CePdF₆ (Fm3̄m) by r²SCAN => average volume per atom 20.0 Å^3/atom
silicane (SiH) by r²SCAN => average volume per atom 17.4 Å^3/atom [experiment: volume = 17.15 Å³/atom (diffraction)]
Mn₃Ge₂Sb (P6̄m2) by r²SCAN => ΔHf -0.03 eV/atom
CuGaI4 (I-4) by GGA-PBE => crystal density 4.28 g/cm³, energy above the convex hull of competing phases -30 meV per atom, cohesion energy 2.31 eV/atom